Calculated properties

formula  space group  system  theory  cell volume per atom [Å3/atom]  observed
Mg2CdO3  P-3m1  at 4 GPa  PBEsol  10.3  -
half-Heusler TaRhSn  -  -  PET-OMAD-S (machine-learned potential)  19.1  -
Zr₂Cd₃  P4/nmm, No. 129  -  MACE-MPA-0 (machine-learned potential)  21.8  -
RbAu₃Te₂  P3̄m1, No. 164  -  HSE06  36.3  -
KTl₂NbSe₄  I4̄2m, No. 121  -  r2SCAN  31.8  -
Cs2TeCl4Br2  I4/mmm  -  WC  32.7  -
V₂C (divanadium carbide)  R3̄m, No. 166  -  PET-OMAD-S (machine-learned potential)  10.7  V2C (Pbcn): volume 10.99 Å³/atom (diffraction)
Ti₂Se  P6₃/mmc, No. 194  -  HISS+SOC  17.0  Ti2Se (Pnnm): volume 16.46 Å³/atom (diffraction)
ordered Mg₀.₂Cd₀.₈Te  I4̄m2, No. 119  -2% equibiaxial strain in (001)  PET-OMat-S (machine-learned potential)  35.5  -
Zr₂As  P6̄2m, No. 189  -  BEEF-vdW  20.1  -
B2 NiAl  Pm-3m  -1% uniaxial strain along [110]  optB88-vdW  12.0  unstrained NiAl (Pm-3m): volume 11.96 Å³/atom (diffraction)
HfTaSe₂Te₂  P3̄m1, No. 164  -  optB88-vdW  26.5  -
Na2CuPS4  I-4  -  HSEsol  20.5  -
Sn2Si2CGe3  Pmm2  -  LDA  20.4  -
ordered Sc₀.₃₇₅In₀.₃₇₅Al₀.₂₅N  P2/m, No. 10  uniaxial [010] strain of -2%  r2SCAN  11.0  -
HfAu₂Cu  P4/mmm, No. 123  -  PBEsol  16.4  -
rutile iridium oxide  -  uniaxial [110] strain of +1%  mBEEF  10.6  unstrained IrO2 (P42/mnm): volume 10.68 Å³/atom (diffraction)
K₃ZnF₆  P1̄, No. 2  +3% equibiaxial strain in (001)  SOGGA  16.5  -
cubic ceria  -  -  SOGGA  13.0  volume 13.18 Å³/atom (298 K, diffraction)
TiMoNiAl  F4̄3m, No. 216  -  PET-OMat-S (machine-learned potential)  14.2  -
Cu₂CdSnTe₄  I4̄2m, No. 121  uniaxial [001] strain of -0.8%  r2SCAN  30.2  -
scheelite-type strontium molybdate  -  +4.5% equibiaxial strain in (100)  r²SCAN+rVV10  15.0  unstrained SrMoO4 (I41/a): volume 14.59 Å³/atom (diffraction)
SrCaSn₃O₈  Cm, No. 8  -  MACE-MPA-0+D3(BJ) (machine-learned potential)  14.6  -
MgCd₂Zn₃Se₆  P3m1, No. 156  -  r2SCAN  25.3  -
Cd₃Sc₃As₃Se₂S  Cm, No. 8  -  r2SCAN  28.0  -
TiZrBi  I4/mmm, No. 139  -  HSEsol  21.3  -
ZnTl₂SnP₄  I4̄2m, No. 121  -  r2SCAN  25.0  -
Ca₃MgPNI₂  Pm, No. 6  -  r²SCAN+rVV10  24.7  -
Au₃Cu₂In  P6̄m2, No. 187  -  PBEsol  16.1  -
Bi2O2Se  I4/mmm  -3% biaxial strain in the (110) plane  HSE06  17.6  unstrained Bi2O2Se (I4/mmm): volume 18.49 Å³/atom (diffraction)
Sc2InGaN4  R3m  -  r2SCAN  11.2  -
TlScF₆  R3̄, No. 148  P = 15 GPa  PBEsol  11.7  -